Computed values

Compound & Symmetry & Case & Method & Remark & Result & experiment \\
\hline
rock-salt sodium fluoride & - & - & DFT (PBEsol) & - & lattice constant a 4.628 angstrom; calculated density 2.813 g/cm^3; mean nearest-neighbour distance 2.314 angstrom; average distance from F to its 6 nearest neighbors 2.314 angstrom & a = 4.61 Å (rocksalt), density 2.79 g/cm³ (293 K) \\
La2GaAlO6 & R-3 & Pb substituting for Ga, 1 in 4 & DFT (PBE) & - & lattice constant a 5.596 angstrom; lattice parameter c 13.52 angstrom; average distance from the dopant site to its 6 nearest neighbors 2.263 angstrom; ΔV$_{atom}$/V$_{atom}$ 4.825 % & - \\
InGaAlAs$_{3}$ & Pm & - & r2SCAN meta-GGA & - & lattice constant a 7.132 angstrom; lattice constant b 4.111 angstrom; lattice parameter c 10.06 angstrom & - \\
O3-sodium cobalt oxide & - & - & DFT (PBE) & - & lattice constant a 2.933 angstrom; lattice parameter c 15.60 angstrom; calculated density 4.883 g/cm^3; mean nearest-neighbour distance 2.053 angstrom; separation of the closest pair of atoms 1.957 angstrom & a = 2.886, c = 15.587 Å (O3-type layered, 300 K, hexagonal setting, synchrotron powder XRD) \\
wurtzite InAs & P63mc & under -3% of biaxial strain in the (0001) plane & DFT (PBE) & - & lattice constant a 4.226 angstrom; lattice parameter c 7.304 angstrom & unstrained InAs (wurtzite, P63mc): a = 4.274 Å \\
Ge$_{2}$SiC & Pmm2 & P$_{C}$, 25% P & r2SCAN meta-GGA & doubtful: the cells may differ in a second way, such as a distortion that only some of them made, so their differences needn't come from the stated change & lattice constant a 3.652 angstrom; lattice constant b 3.684 angstrom; lattice parameter c 5.093 angstrom; average distance from the dopant site to its 4 nearest neighbors 2.447 angstrom; ΔV$_{atom}$/V$_{atom}$ 7.615 % & - \\
Ga3Al2PAs4 & Cm & - & DFT (PBE) & - & lattice constant a 20.91 angstrom; lattice constant b 4.027 angstrom; lattice parameter c 5.691 angstrom; calculated density 4.275 g/cm^3; mean nearest-neighbour distance 2.445 angstrom; cell angle beta (conventional cell) 105.8 deg & - \\
NbReS$_{3}$Te & P3m1 & P$_{Te}$, 1 in 4 & PBE+D3(BJ) & - & lattice constant a 3.265 angstrom; lattice parameter c 12.07 angstrom; average distance from the dopant site to its 3 nearest neighbors 2.411 angstrom; ΔV$_{atom}$/V$_{atom}$ -0.949 % & - \\
BiGaO$_{3}$ & R3c & - & DFT (PBE) & - & lattice constant a 5.595 angstrom; lattice parameter c 13.96 angstrom; calculated density 8.602 g/cm^3; mean nearest-neighbour distance 2.032 angstrom; average distance from Bi to its 6 nearest neighbors 2.413 angstrom & - \\
InAlN2 & P3m1 & - & DFT (PBE) & - & lattice constant a 3.344 angstrom; lattice parameter c 21.92 angstrom & - \\
CoNiAl$_{2}$ & P2/m & Cu$_{Ni}$, 12.5% Cu & DFT (PBE) & - & lattice constant a 4.219 angstrom; lattice constant b 2.719 angstrom; lattice parameter c 4.722 angstrom; average distance from the dopant site to its 12 nearest neighbors 2.632 angstrom; ΔV$_{atom}$/V$_{atom}$ 0.454 % & - \\
Ba$_{2}$LaTaO$_{6}$ & C2/m & - & DFT (PBEsol) & - & lattice constant a 10.45 angstrom; lattice constant b 6.045 angstrom; lattice parameter c 6.131 angstrom; calculated density 7.237 g/cm^3; mean nearest-neighbour distance 2.169 angstrom; cell angle beta (conventional cell) 125.1 deg & - \\